Calculated properties

- Ir4Ga3Si (P4/mmm): r²SCAN ΔE_f -0.44 eV atom⁻¹
- VRh (Pmma), same cell size and shape as CrRh: HSE06 (remark: without LO-TO splitting) maximum zone-center phonon frequency (no LO-TO splitting) 292 cm⁻¹
- ordered Ge0.5Si2.5C (Pmm2), uniaxial strain ∥ [100]: +3.6%: HISS energy difference ΔE with respect to the unstrained lattice 14.70 meV per atom, σ (uniaxial, tension positive) 8.762 GPa
- SrCdS2O8 (R-3): HSE06 calculated VBM–CBM gap 6.48 eV
- perovskite magnesium metagermanate: r2SCAN0+SOC calculated lowest direct band-gap energy E_dir 6.633 eV; vs measured: MgGeO3 (Pbca): optical gap 5.68 eV (polycrystal, 295 K, diffuse reflectance)
- MgCu2SiTe3Se (Cm): LDA harmonic mean of the directional hole effective masses 0.229 m₀
- ε-indium monoselenide: DD-RSH-CAM calculated VBM–CBM gap 1.50 eV; vs measured: band gap 1.31 eV (4 K, near-band-edge photoluminescence peak)
- Cs2Sb2STe3 (P1): r²SCAN ΔE_f -0.69 eV atom⁻¹
- selenium dioxide (Aea2): GW (G0W0 from HSE06) calculated VBM–CBM gap 3.98 eV
- Ni3Sn (P63/mmc), under biaxial strain of -0.8% in the (0001) plane: optB88-vdW mean atomic volume 12.8 Å^3/atom; vs measured: unstrained Ni3Sn (P63/mmc): volume 12.89 Å³/atom (diffraction)
- ordered Sn0.5Si0.125Ge0.375 (Cm), uniaxial strain ∥ [001]: +1%: PBEsol+D3(BJ) energy difference ΔE with respect to the unstrained lattice 0.706 meV per atom, σ (uniaxial, tension positive) 0.759 GPa
- MnGa (Cmcm), [100]–[010] shear strain: +1.2%: r²SCAN minimum optical phonon frequency ω_min at the Γ point (imaginary modes negative) 78.80 cm⁻¹
- Ti6PtSn2 (P-62m): optB88-vdW calculated VBM–CBM gap 0.00 eV
- WFe2Ni (P4/mmm): EAM (force field) (remark: doubtful: it relaxed to a cell whose proportions differ from the given one's by over 8%; without LO-TO splitting) maximum zone-center phonon frequency (no LO-TO splitting) 311 cm⁻¹
- InAs (P4/nmm): rev-vdW-DF2 minimum optical phonon frequency ω_min at the Γ point (imaginary modes negative) 63.08 cm⁻¹
- MgCd2S2Se (Imm2), at 2 GPa: r2SCAN-L calculated VBM–CBM gap 1.78 eV
- delafossite LaCuO2 (R-3m), uniaxial strain ∥ [11-20]: +1%: WC mean atomic volume 17.9 Å^3/atom; vs measured: unstrained LaCuO2 (R-3m): volume 18.10 Å³/atom (diffraction)
- Rb2SrCd2O4 (C2/m): r²SCAN electron effective mass 0.43 m₀
- Hf2Nb2N3 (Imm2): r2SCAN+SOC D(E) averaged from about 0.2 eV below to about 0.2 eV above E_F 0.386 states/eV per atom
- KCd2BO3BrCl (R3): PBEsol ΔE_f -1.66 eV atom⁻¹
- V2CGe (P63/mmc): HSE06 D(E) averaged from about 0.2 eV below to about 0.2 eV above E_F 0.358 states/eV per atom
- Ca2HfZrSbP3 (Pm), under biaxial strain of -1% in the (001) plane: PET-MAD-S 1.6 (machine-learned potential) (remark: without LO-TO splitting) maximum zone-center phonon frequency (no LO-TO splitting) 318 cm⁻¹
- Pd5InSb (P4/mmm): optB86b-vdW D(E) averaged from about 0.2 eV below to about 0.2 eV above E_F 0.206 states/eV per atom
- NiCu2Pt (P4/mmm): PBEsol ΔE_f -0.06 eV atom⁻¹